{"compound": "Cs₂SrS₂O₈", "space_group": "No. 166", "method": "PBEsol", "remark": "doubtful", "direction-averaged hole mass mh (harmonic mean) [m_0]": 7.921}
{"compound": "CrRh4", "space_group": "I4/m", "system": "+1% uniaxial strain along [100]", "method": "SevenNet-0 (machine-learned potential)", "cell volume per atom [Å³ per atom]": 14}
{"compound": "TaTi₅C₃", "space_group": "No. 146", "method": "r2SCAN", "enthalpy of formation [eV per atom]": -0.7}
{"compound": "CuBS₂", "space_group": "No. 4", "method": "PBEsol", "remark": "doubtful", "one-third of the trace of the high-frequency dielectric tensor": 9.950, "n∞ (orientational average)": 3.154}
{"compound": "Al₃NPAs", "space_group": "No. 44", "system": "+1% uniaxial strain along [010]", "method": "PBEsol", "calculated electronic band gap [eV]": 0.4}
{"compound": "Na₂PbGeS₄", "space_group": "No. 121", "method": "HSE06", "cell volume per atom [Å³ per atom]": 24}
{"compound": "LaNiAl₄Ge₂", "space_group": "No. 166", "system": "+2% biaxial strain in the (0001) plane, other dimensions held", "method": "HISS+SOC", "calculated electronic band gap [eV]": 0.0}
{"compound": "CsLiCdTe2", "space_group": "I-4m2", "method": "PBEsol", "enthalpy of formation [eV per atom]": -0.9}
{"compound": "BaAgSO", "space_group": "No. 47", "method": "PBEsol", "DOS within ~0.4 eV of EF [states/eV per atom]": 0.428, "max. Γ phonon freq. (computed cell) [cm^-1]": 404.2}
{"compound": "Na2Fe2OSe2", "space_group": "I4/mmm", "method": "PBEsol", "cell volume per atom [Å³ per atom]": 17}
{"compound": "Te2Se", "space_group": "R3m", "system": "-2.4% biaxial strain in the (0001) plane", "method": "rev-vdW-DF2", "lowest ω_opt(Γ) (< 0 if imaginary) [cm^-1]": 94.73, "average lattice thermal conductivity at 300 K [W/m-K]": 3.681, "basal-plane (⊥ c) lattice thermal conductivity at T = 300 K [W/m-K]": 4.968, "c-axis κ_lat at 300 K [W/m-K]": 1.108, "average lattice thermal conductivity of the isotopically pure crystal at 300 K [W/m-K]": 3.730}
{"compound": "La₃Y₃InGa₂Ge₃", "space_group": "No. 5", "system": "+3% biaxial strain in the (001) plane", "method": "HSE06", "cell volume per atom [Å³ per atom]": 27}
{"compound": "FeSi (iron monosilicide)", "space_group": "No. 221", "system": "+2% biaxial strain in the (001) plane", "method": "HISS", "calculated electronic band gap [eV]": 0.0, "expt.": "unstrained FeSi (cubic B20, P213): band gap 0.07 eV (single crystal, 10 K, infrared reflectivity with Kramers-Kronig analysis)"}
{"compound": "InTaO₄ (indium tantalate)", "space_group": "No. 65", "method": "PET-OMAD-S (machine-learned potential)", "lowest ω_opt(Γ) (< 0 if imaginary) [cm^-1]": -28.12}
{"compound": "RuNiCu", "space_group": "P4mm", "system": "on the lattice of CoNiCu", "method": "PBEsol", "remark": "without LO-TO splitting", "ω_max(Γ) [cm^-1]": 347}
{"compound": "Zn2GeO4", "space_group": "Cmmm", "method": "r2SCAN", "calculated electronic band gap [eV]": 1.8, "expt.": "Zn2GeO4 (R-3): band gap 4.68 eV"}